Calculated properties

compound & space group & case & functional & orientationally averaged κ_lat at 300 K from r2SCAN [W m-1 K-1] & lattice thermal conductivity along the least conductive direction at 300 K (BTE, r2SCAN) [W m-1 K-1] & max/min LTC anisotropy at 300 K (DFT-r2SCAN + BTE) & mean relative spectral width of the phonon modes at 300 K from Boltzmann transport theory at the r²SCAN level [%] & Wigner coherence term as a fraction of the total lattice thermal conductivity at 300 K (r2SCAN, Boltzmann transport) [%] & experiment \\
\hline
orthorhombic MgZn2Se3 & Imm2 & temperature: 300 & Boltzmann equation in r2SCAN & 13.59 & 13.02 & 1.12 & 0.85 & 0.67 & MgZn2Se3 (alloy, P63mc): thermal conductivity = 2.287 W/(m K) (295 K, photopyroelectric calorimetry) \\